{"compound": "Hf8Ru3Au", "space_group": "P4/mmm, tetragonal", "method": "GGA-PBEsol", "bulk modulus [GPa]": 158}
{"compound": "WRu8", "space_group": "I4/mmm", "method": "LAK", "remark": "doubtful: it includes the strain energy of another functional's geometry", "formation energy [eV/atom]": 0.12}
{"compound": "LaSc3O6", "space_group": "R-3, rhombohedral", "method": "MACE-MPA-0 (machine-learned potential)", "formation energy [eV/atom]": -3.54}
{"compound": "LaCoIr", "space_group": "Imma", "system": "at 20 GPa", "method": "r²SCAN", "volume [Å³/atom]": 15.7}
{"compound": "rock-salt lanthanum nitride", "method": "HSE06", "calculated band gap [eV]": 0.75}
{"compound": "MgCd2Zn2O5", "space_group": "P1, triclinic", "method": "r²SCAN", "remark": "doubtful", "hole mass (harmonic mean over directions) [m_e]": 0.643}
{"compound": "LaAgGa", "space_group": "P6_3/mmc, hexagonal", "method": "HISS", "density of states within about 0.2 eV of the Fermi level [states/eV per atom]": 0.732}
{"compound": "HgMg2Zn2SeTe4", "space_group": "Cm, monoclinic", "system": "under biaxial strain of +1% in the (010) plane", "method": "PET-OMAD-S (machine-learned potential)", "volume [Å³/atom]": 30.4}
{"compound": "lead metasilicate (PbSiO3)", "space_group": "Pmmn, orthorhombic", "method": "HSE06", "onset of strong absorption (10 per μm) [eV]": 5.270, "reflectance at 589 nm [%]": 11.68, "refractive index at 589 nm": 2.038, "extinction coefficient at 589 nm": 0.000, "refractive index at 193 nm": 2.664, "extinction coefficient at 193 nm": 1.055, "expt.": "PbSiO3 (monoclinic): refractive index 1.961 (at 589 nm, single value)"}
{"compound": "Nb3B4", "space_group": "Immm", "system": "+3.6% uniaxial strain along [100]", "method": "GGA-PBEsol", "density of states within about 0.2 eV of the Fermi level [states/eV per atom]": 0.289, "energy relative to the unstrained cell [meV/atom]": 19.70, "uniaxial stress, positive in tension [GPa]": 16.88}
{"compound": "HfZrVSe6", "space_group": "P3m1, trigonal", "method": "GGA-PBEsol", "density [g/cm³]": 6.611, "mean distance to the nearest neighbour [Å]": 2.677, "lattice constant a [Å]": 4.162, "lattice constant c [Å]": 13.30, "mean distance from the V site to its 6 nearest neighbours [Å]": 2.589}
{"compound": "Fe3As", "space_group": "Pm-3n, cubic", "method": "revTPSS", "magnetic moment [μB/atom]": 1.82}
{"compound": "TiSSe", "space_group": "I2_12_12_1, orthorhombic", "system": "under uniaxial strain of +2% in the [010] direction", "method": "LDA", "calculated band gap [eV]": 0.87}
{"compound": "VNiSi", "space_group": "Pnma, orthorhombic", "method": "HSE06", "density of states within about 0.4 eV of the Fermi level [states/eV per atom]": 0.464, "shear modulus (Hill average) [GPa]": 91.64, "Young's modulus (Hill average) [GPa]": 240.8, "Poisson's ratio (Hill average)": 0.314, "longitudinal speed of sound in a polycrystal [km/s]": 7.241, "transverse speed of sound in a polycrystal [km/s]": 3.773}
{"compound": "Au2CuP", "space_group": "P4/mmm, tetragonal", "method": "WC", "remark": "doubtful", "mean Fermi velocity [10⁵ m/s]": 6.843}
{"compound": "BaMn2Ge2", "space_group": "I4/mmm", "system": "spins alternating (001) planes", "method": "GGA-PBEsol", "volume [Å³/atom]": 20.3}
{"compound": "ZnGaAlS4", "space_group": "I-4, tetragonal", "system": "under biaxial strain of -2.4% in the (001) plane", "method": "r²SCAN", "volume [Å³/atom]": 20.3}
{"compound": "Ge2Bi2S5", "space_group": "P3m1, trigonal", "system": "ordering with P3m1 symmetry, 43% of pairs unlike", "method": "r2SCAN+rVV10", "volume [Å³/atom]": 23.4}
{"compound": "CrPSe4", "space_group": "C2/m, monoclinic", "method": "PBEsol+DMFT", "largest lasting moment of a d shell in the paramagnet [μB]": 2.960, "largest instantaneous moment of a d shell [μB]": 3.241}
{"compound": "BaCa2Sn", "space_group": "Cmcm", "method": "AM05", "formation energy [eV/atom]": -0.50}
{"compound": "Mo2SSe2Te", "space_group": "P3m1", "system": "+3% biaxial strain in the (0001) plane", "method": "r2SCAN+rVV10", "lattice constant a [Å]": 3.429, "lattice constant c [Å]": 13.00, "density [g/cm³]": 6.395, "mean distance to the nearest neighbour [Å]": 2.550, "shortest distance from Se to its first shell of neighbours [Å]": 2.547, "longest distance from Se to its first shell of neighbours [Å]": 2.569}
{"compound": "anatase (titanium dioxide)", "system": "under biaxial strain of +2% in the (001) plane", "method": "GGA-PBEsol", "volume [Å³/atom]": 11.5, "expt.": "unstrained TiO2 (I41/amd): volume 11.17 Å³/atom (diffraction)"}
{"compound": "N-Nb2O5", "space_group": "C2/m", "system": "-2% biaxial strain in the (001) plane", "method": "CHGNet 0.3.0 (machine-learned potential)", "energy relative to the unstrained cell [meV/atom]": 11.82, "mean in-plane stress, positive in tension [GPa]": -6.411}
{"compound": "Hf2Ta2S5Se3", "space_group": "P3m1, trigonal", "system": "at 3 gigapascals", "method": "r2SCAN+D3(BJ)", "volume [Å³/atom]": 20.4}
{"compound": "LaB2C", "space_group": "R-3m, rhombohedral", "method": "PBEsol+SOC", "calculated band gap [eV]": 0.00}
{"compound": "VMnCoGe", "space_group": "P4mm, tetragonal", "method": "r²SCAN", "elastic constant C13 [GPa]": 145.4, "elastic constant C33 [GPa]": 443.2, "elastic constant C44 [GPa]": 94.13, "Poisson's ratio (Hill average)": 0.317, "longitudinal speed of sound in a polycrystal [km/s]": 6.580, "transverse speed of sound in a polycrystal [km/s]": 3.406}
{"compound": "C10H12N2", "space_group": "Cc", "method": "PET-OMat-S+D3(BJ) (machine-learned potential)", "remark": "doubtful: it relaxed to a cell whose proportions differ from the given one's by over 8%", "lowest optical phonon at the zone centre (negative if imaginary) [cm⁻¹]": 51.41}
{"compound": "Sc2In2GaN5", "space_group": "R3m", "system": "at 20 GPa", "method": "SCAN", "calculated smallest direct gap [eV]": 2.858}
{"compound": "RuCu3Al3", "space_group": "R3m, rhombohedral", "method": "GGA-PBEsol", "volume [Å³/atom]": 13.4}
{"compound": "Mg2Zn3Te2O3", "space_group": "P1, triclinic", "method": "r2SCAN+D3(BJ)-ATM", "volume [Å³/atom]": 17.1}
{"compound": "HfZn3Ga3", "space_group": "R-3m, rhombohedral", "system": "under biaxial strain of -1.5% in the (0001) plane", "method": "PET-MAD-S 1.6 (machine-learned potential)", "volume [Å³/atom]": 17.4}
{"compound": "Mn5Ga6", "space_group": "Immm, orthorhombic", "method": "HSE06", "remark": "doubtful: it relaxed to a cell whose proportions differ from the given one's by over 8%", "magnetic moment [μB/atom]": 1.81}